When Ca3ZnAl4O10 [Pca21, no. 29] is calculated with DFT-HSE06, the theoretical VBM–CBM gap is 5.39 eV.
We ran DFT-HSE06 on Li2CdCl4 [Imma, no. 74] and found that its theoretical VBM–CBM gap is 5.14 eV.
We ran DFT-HSE06 on zircon-type HoPO4 (remark: 4f levels left out) and found that its theoretical VBM–CBM gap is 8.12 eV.
We ran DFT-r2SCAN on Th7Rh3 [P63mc, no. 186] and found that its theoretical VBM–CBM gap is 0.00 eV. Experimentally, it has a band gap of 0 eV (D10_2, a metal, no gap).
When Sr2SiS4 [P21/m, no. 11] is calculated with r²SCANh, the theoretical VBM–CBM gap is 4.02 eV. Experiment gives it a band gap of 4.35 eV (monoclinic P21/m, powder, diffuse reflectance).
When BaLa2PdO5 [P4/mbm, no. 127] is calculated with DFT-HSE06, the theoretical VBM–CBM gap is 4.27 eV.
We ran DFT-HSE06 on Ag2PbS3 [P21/c, no. 14] and found that its theoretical VBM–CBM gap is 0.43 eV.
We ran DFT-HSE06 on Zn(SCN)2 [C2/m] and found that its theoretical VBM–CBM gap is 4.55 eV.
When SmOF [R-3m, no. 166] is calculated with DFT-HSE06 (remark: 4f levels left out), the theoretical VBM–CBM gap is 6.24 eV.
When InAlO3 [P63/mmc, no. 194] is calculated with DFT-r2SCAN, the theoretical VBM–CBM gap is 3.04 eV.
When Y2ZrO5 [C2/c, no. 15] is calculated with DFT-HSE06, the theoretical VBM–CBM gap is 4.88 eV.
When Ca2Sn3O8 [P63mc, no. 186] is calculated with DFT-HSE06, the theoretical VBM–CBM gap is 3.92 eV.
When LiVF3 [R3c, no. 161] is calculated with DFT-r2SCAN, the theoretical VBM–CBM gap is 2.19 eV.
We ran DD-RSH-CAM with spin-orbit coupling on B6As [R-3m, no. 166] and found that its theoretical VBM–CBM gap is 3.53 eV. Experimentally, it has a band gap of 3.47 eV (0 K, photoluminescence at 8-294 K).
We ran DFT-HSE06 on Ga4GeSb2S [I-42m] and found that its theoretical VBM–CBM gap is 0.77 eV.
When K2ZnSe2 [Ibam, no. 72] is calculated with DFT-HSE06, the theoretical VBM–CBM gap is 3.30 eV. Measurements on K2ZnSe2 (Ibam) find a band gap of 3.4 eV (powder, diffuse reflectance).
When In3AlAs4 [P-43m] is calculated with G0W0 with spin-orbit coupling, the theoretical VBM–CBM gap is 1.00 eV.
When orthorhombic perovskite BaPbO3 is calculated with B3LYP, the theoretical VBM–CBM gap is 0.82 eV.
We ran DFT-r2SCAN on Ca2RuIrO6 [C2/m] (remark: without spin-orbit coupling) and found that its theoretical VBM–CBM gap is 0.00 eV.
We ran DFT-HSE06 on 24R-SiC and found that its theoretical VBM–CBM gap is 2.61 eV. In experiments on it, the band gap is 2.73 eV (24R, indirect, exciton energy gap (exciton binding energy not added), low temperature, optical absorption and luminescence).
We ran DFT-r2SCAN on BaCu9Ge4 [I4/mcm, no. 140] and found that its theoretical VBM–CBM gap is 0.00 eV.
When Lu2ZrO5 [Cmcm, no. 63] is calculated with DD-RSH-CAM with spin-orbit coupling, the theoretical VBM–CBM gap is 7.35 eV.
When Y2Si3 [Imm2, no. 44] is calculated with DFT-r2SCAN, the theoretical VBM–CBM gap is 0.00 eV.
When Y2AuAl [Fm-3m, no. 225] is calculated with DFT-r2SCAN, the theoretical VBM–CBM gap is 0.00 eV.